Within HSE06+D3(BJ), monoclinic C$_5$H$_4$N$_2$S$_2$ (space group P2$_1$/m) is found to have a theoretical band gap of 1.57 eV. Within r2SCAN, trigonal Sn$_5$Pb$_4$Si$_3$ (space group P3m1) is found to have a theoretical band gap of 0.00 eV. Within HSE06+D3(BJ), orthorhombic ErSBr (space group Pmmn) is found to have a theoretical band gap of 3.40 eV. Within PBEsol, trigonal Ni$_4$In$_3$Sn$_2$Sb (space group P3m1) (-1.2% biaxial strain in the (0001) plane) is found to have a theoretical band gap of 0.00 eV. orthorhombic Ta$_2$W$_6$NbMo (space group Amm2) was studied in HSE06, where its theoretical band gap equals 0.00 eV. Within rev-vdW-DF2, hexagonal HgSnSeTe (space group P6$_3$mc) is found to have a theoretical band gap of 0.25 eV. Ir2Sn2SeS (space group Pc) was studied in r²SCAN+rVV10+SOC, where its theoretical band gap equals 0.55 eV. Within HSE06, monoclinic Cu$_2$In$_2$Te$_3$S (space group C2) (+1.6% uniaxial strain along [001]) is found to have a theoretical band gap of 1.02 eV. Within r2SCAN, monoclinic Na$_2$PdNiO$_4$ (space group P2/m) (spins parallel) is found to have a theoretical band gap of 0.00 eV. monoclinic Cu$_3$Ag$_6$In$_2$ (space group C2/m) was studied in r2SCAN, where its theoretical band gap equals 0.00 eV. Within r2SCAN, rhombohedral CSi$_7$ (space group R-3m) is found to have a theoretical band gap of 0.00 eV. monoclinic C$_{10}$Br$_8$ (space group P2$_1$/c) was studied in HSE06+D3(BJ), where its theoretical band gap equals 2.75 eV. tetragonal Y$_5$CoAu$_4$ (space group P4/mmm) was studied in HSE06, where its theoretical band gap equals 0.00 eV. monoclinic selenium (Se) (space group C2/c) was studied in r²SCAN+D3(BJ), where its theoretical band gap equals 1.11 eV. In the lab, Se (P3121) shows a band gap of 1.8 eV (0 K). Within HSE06+D3, monoclinic C$_7$H$_4$BrNO (space group P2$_1$) (at 2 GPa) is found to have a theoretical band gap of 3.47 eV. rhombohedral CaAsO$_3$ (space group R-3) was studied in r2SCAN, where its theoretical band gap equals 1.57 eV. orthorhombic Sr$_2$Ca$_2$SiGe (space group Imma) (-3% biaxial strain in the (001) plane) was studied in GLLB-SC, where its theoretical band gap equals 0.95 eV. Within PBEsol, ZrNbAg6 (space group Amm2) is found to have a theoretical band gap of 0.00 eV. Li2Si3O7 (space group Pbcm) (-1.6% uniaxial strain along [100]) was studied in DD-r²SCANH, where its theoretical band gap equals 9.85 eV. monoclinic SnCd$_5$Se$_3$TeS$_2$ (space group Cm) (+3% shear strain between [010] and [100]) was studied in r2SCAN, where its theoretical band gap equals 0.00 eV. Within r2SCAN, orthorhombic In$_4$GaP$_3$As$_2$ (space group Imm2) (-1% biaxial strain in the (001) plane) is found to have a theoretical band gap of 0.60 eV. Sr2SiS4 (space group Ama2) was studied in AM05, where its theoretical band gap equals 3.34 eV. As measured, Sr2SiS4 (monoclinic P21/m) has a band gap of 4.35 eV (powder, diffuse reflectance). Within HSE06+D3(BJ), cubic arsenic monosulfide (AsS) (space group F-43m) is found to have a theoretical band gap of 0.00 eV. Experimentally, AsS (α-realgar, P21/c) has a band gap of 2.4 eV. monoclinic W$_2$SeTe$_3$ (space group Pm) (+2.25% biaxial strain in the (001) plane) was studied in r²SCAN+D3(BJ), where its theoretical band gap equals 0.00 eV.